tetragonal Co2B (space group I4/mcm) / DFT (PBE) / net moment 0.70 μB/atom; vs lab value: saturation moment per atom 0.507 μB (Al2Cu type, bulk magnetic measurements)
GeCrTe3, 2D slab / revPBE / net moment 0.60 μB/atom
FeRh, slab cut parallel to the (110) plane, thickness ≈ 10 Å / DFT (PBE) / net moment 2.11 μB/atom
hexagonal MnBi (space group P6_3/mmc), (10-10) face, 14.6 Å slab / r2SCAN meta-GGA / net moment 1.85 μB/atom
monoclinic ordered MnSi0.5Ge0.5 (space group P2_1), (100) face, 9.1 Å slab / DFT (PBEsol) / net moment 0.80 μB/atom
TiMo2IrO8 (space group P2/m) / RPBE / net moment 0.00 μB/atom
tetragonal Fe2As (space group P4/nmm), (001) face, 11.6 Å slab / revPBE / net moment 1.15 μB/atom
Be3Mn (space group Pm-3m), (111) surface, 7.4 Å film / r2SCAN meta-GGA / net moment 0.49 μB/atom
cubic CsKMnH6 (space group F-43m), (110) face, 12.0 Å slab / DFT (PBEsol) / net moment 0.33 μB/atom
MnSn2 (space group I4/mcm), (101) surface, 8.2 Å film / DFT (PBEsol) / net moment 0.76 μB/atom
ilmenite NiTiO3 (space group R-3) / optB88-vdW+U (remark: not the ground state) / net moment 0.40 μB/atom; vs lab value: saturation moment per atom 0.446 μB (in a saturating field, 1.5 K, pulsed-field magnetisation)
bunsenite (NiO), (001) face, 8.4 Å slab / vdW-DF-cx (remark: not the ground state) / net moment 0.80 μB/atom
Co, (111) film, about 14 Å thick, with Pt for the outermost Co / PW91 / net moment 1.27 μB/atom
trigonal CuFeOSe (space group P3m1), (11-20) face, 7.0 Å slab / DFT (PBE) (remark: not the ground state) / net moment 0.99 μB/atom
LiFeO2 (space group R-3m), (11-20) surface, 5.6 Å film / r2SCAN meta-GGA / net moment 1.14 μB/atom
RhCoAl2 (space group P4/mmm), (110) surface, 8.3 Å film / DFT (PBE) / net moment 0.07 μB/atom
MnVO4 (space group Cmmm) / DFT (PBE) / net moment 0.63 μB/atom
TiN, slab cut parallel to the (11-20) plane, thickness ≈ 7 Å / DFT (PBEsol) / net moment 0.10 μB/atom
tetragonal MnCoAs (space group P4/nmm), (100) face, 9.0 Å slab / DFT (PBEsol) / net moment 1.06 μB/atom
orthorhombic Mn3CoIr2Ge6 (space group Cmmm) / DFT-LDA / net moment 0.41 μB/atom
tetragonal Sr4ZrTiMn2O12 (space group I4/mmm) / DFT (PBEsol) (remark: not the ground state) / net moment 0.30 μB/atom
ThCr2Si2-type SrCo2P2 / DFT (PBE) / net moment 0.14 μB/atom
monoclinic Pt2Ni2Pd (space group Cm) / DFT (PBEsol) / net moment 0.48 μB/atom
V3MoO6 (space group R3) / WC (remark: doubtful) / net moment 0.30 μB/atom
hexagonal VPBr (space group P6_3mc) / PBE+D3(BJ) / net moment 0.15 μB/atom
Fe3Ni2 (space group C2/m) / DFT (PBEsol) / net moment 1.83 μB/atom; vs lab value: Fe0.6Ni0.4 (alloy, Fm-3m): saturation moment per atom 1.8 μB (experimental value quoted from Swartzendruber et al.)
tetragonal ThMn2Ge2 (space group I4/mmm), (100) face, 8.0 Å slab / DFT (PBEsol) / net moment 0.81 μB/atom
hexagonal Mn3Sn (space group P6_3/mmc) / DFT (PBE) / net moment 1.30 μB/atom
layered perovskite K2MnF4 / rSCAN / net moment 0.71 μB/atom
O3-type NaCrS2, (11-20) face, 5.3 Å slab / HSEsol / net moment 0.58 μB/atom
tetragonal Fe2B (space group I4/mcm), (101) surface, 6.4 Å film / DFT (PBEsol) / net moment 1.36 μB/atom
MnP, slab cut parallel to the (001) plane, approx. thickness 9 Å, Te instead of the outermost P / DFT (PBEsol) / net moment 1.02 μB/atom